Simulation summary

Crystal & Space group & System & Functional & Remark & Result & lab value \\
\hline
Lu$_2$In$_4$O$_9$ & P6$_3$cm & - & r2SCAN meta-GGA & - & average volume per atom 13.5 Å^3/atom & - \\
Hf$_3$Zr$_5$N$_2$ & Ibam & - & r2SCAN meta-GGA & - & average volume per atom 18.8 Å^3/atom & - \\
KY$_2$PTe$_2$ & P-3m1 & - & r2SCAN+rVV10 & - & formation energy from the elements -1.69 eV atom⁻¹ & - \\
Hf2NbN3 & Cmcm & neutral N vacancy & r2SCAN meta-GGA & - & total magnetic moment difference (cell with one vacancy minus perfect cell) 0.00 μB & - \\
post-perovskite MgGeO$_3$ & Cmcm & - & r2SCAN meta-GGA & - & computed E$_g$ 3.62 eV & MgGeO3 (Pbca): optical gap = 5.68 eV (polycrystal, 295 K, diffuse reflectance) \\
YTa$_3$O$_9$ & Pmc2$_1$ & start: r²SCAN & GW (G₀W₀@r2SCAN) & - & computed E$_g$ 5.05 eV & - \\
Mg$_5$InSb$_4$ & P-3m1 & - & MS2 & - & theoretical density 4.49 g/cm^3; DOS(E$_F$) 0.24 per eV per atom & - \\
Be4Si3BC3N & P3m1 & (10-10) surface & r2SCAN meta-GGA & may be polar & surface energy σ 2.48 J/m2 & - \\
Ca$_5$Ir$_2$ICl & R3m & - & r2SCAN meta-GGA & - & theoretical density 4.77 g/cm^3; energy relative to competing phases 229 meV/atom; cohesive energy of the solid 3.81 eV atom⁻¹; DOS(E$_F$) 0.23 per eV per atom & - \\
BeAu$_2$O$_3$(OH)F & Cmcm & - & HSE06 hybrid DFT & - & computed E$_g$^dir 3.14 eV; computed band gap with SOC 3.18 eV & - \\
Cs8PdI6 & I4/mmm & - & HSE06 hybrid DFT & - & computed E$_g$ 1.84 eV & - \\
NaWS$_3$ (120) & P-1 & - & r2SCAN+rVV10 & - & surface energy σ 0.31 J/m2 & - \\
BiMn$_3$(IO$_3$)(SeO$_3$)$_7$ & P1 & - & r2SCAN meta-GGA & - & shear modulus 17 GPa; modulus of elasticity 42 GPa & - \\
Zr$_2$Mo$_3$C$_5$ (312) & Cmcm & - & r2SCAN meta-GGA & - & surface energy σ 2.49 J/m2 & - \\
CaMnAlO$_4$ & Pnma & - & HSE06 hybrid DFT & - & computed E$_g$ 2.57 eV & - \\
Be9C3N2 & P2/m & neutral N vacancy, N-rich & r2SCAN meta-GGA & - & formation enthalpy 5.23 eV & - \\
Hf5Ge3Si & P63/mcm & (0001) surface & r2SCAN meta-GGA & - & work function Φ 3.65 eV & - \\
In$_9$B$_{28}$N$_{37}$ & P3 & - & r2SCAN meta-GGA & - & average volume per atom 11.2 Å^3/atom & - \\
Ge$_2$SiO$_6$ & P4$_2$/mnm & - & r2SCAN+rVV10 & - & computed E$_g$ 3.56 eV & - \\
Ir$_3$Si (101) & I4/mcm & - & r2SCAN meta-GGA & - & surface energy σ 2.46 J/m2 & - \\
WB$_2$ (10-11) & R-3m & - & r2SCAN meta-GGA & - & surface energy σ 2.91 J/m2 & - \\
GaAsO3 & R-3 & - & r2SCAN+rVV10 & - & bulk modulus K 52 GPa & - \\
Zr$_8$TiNbZn$_2$Sb$_4$ & C2 & - & r2SCAN+rVV10 & - & computed E$_g$ 0.00 eV & - \\
RuTaO4 & C2/m & - & r2SCAN meta-GGA & - & shear modulus 83 GPa; modulus of elasticity 223 GPa & - \\
MgSn$_4$Se$_5$ & R-3m & - & r2SCAN+rVV10 & - & shear modulus 31 GPa; modulus of elasticity 78 GPa & - \\
HfPt5Ga & P4/mmm & - & r2SCAN meta-GGA & - & bulk modulus K 216 GPa & - \\
Rb$_2$SrSb$_4$O$_{12}$ & R-3 & - & r2SCAN+rVV10 & - & formation energy from the elements -1.96 eV atom⁻¹ & - \\
IrCuGe$_2$ & Pmc2$_1$ & - & r2SCAN meta-GGA & - & average volume per atom 15.2 Å^3/atom & - \\
Ba4GeSe2 & I-42d & - & HSE06 hybrid DFT & - & computed E$_g$ 1.07 eV & - \\
Mg$_2$HfSn$_2$Se$_8$ & C2/m & interstitial copper & r2SCAN+rVV10 & may include the filling of a band & E$_b$ of one added Cu atom 0.33 eV & - \\
Cs11NaMg2Ge16 & P21 & - & the study of doping limits (r2SCAN, against HSE06's band edges) & - & p-type doping limit relative to the valence band maximum 1.01 eV; E$_C$ − E$_F$ at the n-type doping limit 0.74 eV; min(n-type doping limit below CBM, p-type doping limit above VBM) 0.74 eV & - \\
Li$_4$CaSi$_2$S$_2$ & P-3m1 & - & r2SCAN meta-GGA & - & bulk modulus K 49 GPa & - \\